orthorhombic LaInZnSn in Pmmm, no. 47
functional: DFT-PBEsol
calculated band gap: 0.00 eV

trigonal LaAgCdAs2 in P3m1, no. 156
functional: DFT-HSE06
calculated band gap: 1.07 eV

RbAu3Si in R3m, +0.5% biaxial strain in the (11-20) plane
functional: HISS
calculated band gap: 0.25 eV

tetragonal Ca2CdNSb in P4/mmm, no. 123
functional: DFT-PBEsol
calculated band gap: 0.00 eV

fergusonite LaNbO4 in C2/c, -1.2% biaxial strain in the (001) plane
functional: DD-PBE0
calculated band gap: 5.77 eV
experiment: unstrained LaNbO4 (monoclinic fergusonite, C2/c): band gap 4.35 eV (powder, UV-vis diffuse reflectance)

Ba3Sr3P3ICl2 in Cm, -3.6% biaxial strain in the (001) plane
functional: HSE12
calculated band gap: 2.18 eV

Zn2GeO4 in Cmmm
functional: DFT-HSE06
calculated band gap: 2.95 eV
experiment: Zn2GeO4 (R-3): band gap 4.68 eV

cubic MgHf3C in Pm-3m, no. 221, on the lattice of MgTi3C
functional: HISS+SOC
calculated band gap: 0.00 eV

Mg2STe in I-42d, at 2 GPa
functional: DFT-r2SCAN
calculated band gap: 3.21 eV

orthorhombic LiO2Cl in Cmcm, no. 63, at 2 GPa
functional: BEEF-vdW
calculated band gap: 2.73 eV

orthorhombic ordered Ba0.5Ca0.5Se3 in Amm2, no. 38
functional: TM
remark: doubtful: the gap is so narrow that the bands may be crossed or inverted
calculated band gap: 0.05 eV

tetragonal HfCuAl5 in P4/mmm, no. 123
functional: r²SCAN-L
calculated band gap: 0.00 eV

tetragonal WOF4 in I4, no. 79
functional: DFT-HSE06
calculated band gap: 6.30 eV

Ta3ZrW2 in P4/mmm, +1% uniaxial strain along [001]
functional: DFT-HSE06
calculated band gap: 0.00 eV

monoclinic LiC2O2 in C2/m, no. 12
functional: DFT-PBEsol
calculated band gap: 2.14 eV

tetragonal NbVAu2 in P4/mmm, no. 123, +0.75% biaxial strain in the (110) plane
functional: DFT-HSE06
calculated band gap: 0.00 eV

tetragonal HfCuSi2 in P4/nmm, no. 129
functional: BLYP
calculated band gap: 0.00 eV

AlBN2 in P3m1, +6.75% shear strain between [11-20] and [1-100]
functional: HSEsol
calculated band gap: 5.10 eV

tetragonal Cu3AgCl4 in I-42m, no. 121, +1.6% biaxial strain in the (001) plane
functional: DFT-HSE06
calculated band gap: 2.16 eV

Sn9Si in I-4
functional: DFT-PBEsol
calculated band gap: 0.00 eV

Sc4In3N7 in R3m, -4.5% uniaxial strain along [0001]
functional: DFT-PBEsol
calculated band gap: 0.83 eV

TaNi6In in P4/mmm
functional: LAK
calculated band gap: 0.00 eV

Zn6Se2TeS3 in P1
functional: DFT-HSE06
calculated band gap: 2.56 eV

rhombohedral CaB2SiO6 in R-3, no. 148, +1% biaxial strain in the (11-20) plane
functional: DFT-HSE06
calculated band gap: 7.83 eV